| Crystal | Space group | System | Method | Remark | Result | experiment |
|---|---|---|---|---|---|---|
| CaMgV2P4 | P4/mmm, tetragonal | - | PBE | - | bulk modulus 79 GPa | - |
| PtNiGe2 | P2_1/c, monoclinic | -2.4% uniaxial strain along [001] | PBEsol | - | lattice constant a 7.194 Å; lattice constant b 5.972 Å; lattice constant c 5.421 Å; density 11.38 g/cm³; mean distance to the nearest neighbour 2.378 Å; shortest distance from Ni to its first shell of neighbours 2.347 Å | - |
| Co3PtSi8 | Cmmm, orthorhombic | at 4 GPa | r2SCAN | - | density of states within about 0.4 eV of the Fermi level 0.250 states/eV per atom | - |
| Sr2CuO2I2 | - | sheet, -0.5% biaxial strain in its plane | PET-OMAD-S (machine-learned potential) | - | energy relative to the unstrained cell 0.488 meV/atom; mean in-plane stress, positive in tension -0.696 N/m | - |
| K3NiFeO4 | Cmcm | - | PBE+U | - | volume 17.0 Å³ per atom | - |
| PtNiGeSi | Pmn21 | - | r2SCAN | - | density of states at the Fermi level 0.259 states/eV per atom | - |
| cubic SrRuO3 | Pm-3m, cubic | at 2.5 GPa | r2SCAN | - | calculated band gap 0.00 eV | SrRuO3 (phase not stated) at ambient pressure: band gap = 0 eV (metallic, no gap) |
| NiClI | R3m | - | PBE+D3(BJ) | - | volume 23.8 Å³ per atom | - |
| In3P2As | Imm2, orthorhombic | - | MACE-MPA-0 (machine-learned potential) | - | volume 27.6 Å³ per atom | - |
| Na2ZnHfO4 | C2/m, monoclinic | +3.6% shear strain between [010] and [100] | PBEsol | without LO-TO splitting | top optical phonon 605 cm⁻¹ | - |
| PbVNAs | P3m1, trigonal | - | PET-OMat-S (machine-learned potential) | - | energy of formation -0.15 eV per atom | - |
| Cs2PdI6 | I4/mmm, tetragonal | - | PBEsol | - | volume 39.0 Å³ per atom | - |
| RuIrCo | P3m1, trigonal | - | AM05 | doubtful: it includes the strain energy of another functional's geometry | energy of formation 0.09 eV per atom | - |
| Cd2SSe | R-3m, rhombohedral | - | LDA | doubtful | density of states within about 0.2 eV of the Fermi level 0.166 states/eV per atom | - |
| zinc-blende CuO | - | - | PBEsol | - | energy of formation -0.41 eV per atom | CuO (monoclinic, C2/c): formation enthalpy = -157.3 kJ/mol |
| Pt2Ni2GeSi3 | Pm, monoclinic | +0.8% biaxial strain in the (001) plane | PET-OMat-S (machine-learned potential) | - | energy relative to the unstrained cell 1.195 meV/atom; mean in-plane stress, positive in tension 1.704 GPa | - |
| wurtzite ZnS | P6_3mc, hexagonal | - | PBEsol+D3(BJ) | without LO-TO splitting | top optical phonon 352 cm⁻¹ | ZnS (F-43m): highest zone-centre phonon = 277.5 cm⁻¹ (16 K, Raman scattering) |
| CsCl-type FeAl | - | - | PBEsol | - | density of states within about 0.2 eV of the Fermi level 1.060 states/eV per atom; mean Fermi velocity 3.215 10⁵ m/s; spin polarisation near the Fermi level -73.55 %; shear modulus (Hill average) 111.2 GPa; Young's modulus (Hill average) 279.4 GPa; elastic constant C11 281.5 GPa | Young's modulus = 261 GPa (B2) |
| GeSi4 | R-3m | -0.75% uniaxial strain along [1-100] | PET-MAD-S 1.6 (machine-learned potential) | - | volume 20.6 Å³ per atom | - |
| CrS2 | Fd-3m | no spin | PBE | doubtful: it includes the strain energy of another functional's geometry | energy relative to the ferromagnetic start 456.9 meV per Cr atom | - |
| MgTiO3 | P4mm, tetragonal | - | r2SCAN | - | energy of formation -3.03 eV per atom | MgTiO3 (R-3): formation enthalpy = -1570 kJ/mol (298 K, Kubaschewski's thermochemical tables) |
| MgZnO2 | Pm, monoclinic | - | vdW-DF-cx | - | hole mass (harmonic mean over directions) 0.908 m_e | - |
| NbMo2ReS8 | Imm2, orthorhombic | +0.75% biaxial strain in the (010) plane | PET-MAD-S 1.6+D3(BJ) (machine-learned potential) | - | volume 18.3 Å³ per atom | - |
| marcasite-type FeSe2 | Pnnm, orthorhombic | - | LDA | - | volume 15.7 Å³ per atom | volume = 16.61 Å³/atom (diffraction) |
| MnFeCo3Ni3 | R-3m, rhombohedral | - | r2SCAN | doubtful: it includes the strain energy of another functional's geometry | energy of formation -0.07 eV per atom | - |
| PtSe2 | - | sheet, on the lattice of PtS2 | HSE06 | - | calculated band gap 1.59 eV | - |
| AuAg | Pm-3m, cubic | - | LDA | - | energy of formation -0.02 eV per atom | Ag0.5Au0.5 (alloy, Fm-3m): formation enthalpy = -0.95 kcal/mol, or -0.0412 eV/atom (solid solution) |
| MgCdTe2 | I-42d | - | rSCAN | doubtful: it includes the strain energy of another functional's geometry | energy of formation -0.80 eV per atom | - |
| ReO3-type WO3 | - | - | PBE | - | calculated smallest direct gap 1.647 eV | WO3 (P21/c): smallest direct gap = 3.5 eV (direct optical gap, photoelectrochemical) |
| HfSn3O8 | P-4m2, tetragonal | at 8 GPa | PBE | - | lattice constant a 3.558 Å; lattice constant c 10.62 Å; density 8.187 g/cm³; mean distance to the nearest neighbour 2.040 Å; shortest distance from O to its first shell of neighbours 2.030 Å; longest distance from O to its first shell of neighbours 2.047 Å | - |
| IrCoSi2 | P21 | - | PBEsol | - | energy of formation -0.67 eV per atom | - |
| HfZr | P-6m2, hexagonal | - | PBE | - | volume 22.9 Å³ per atom | - |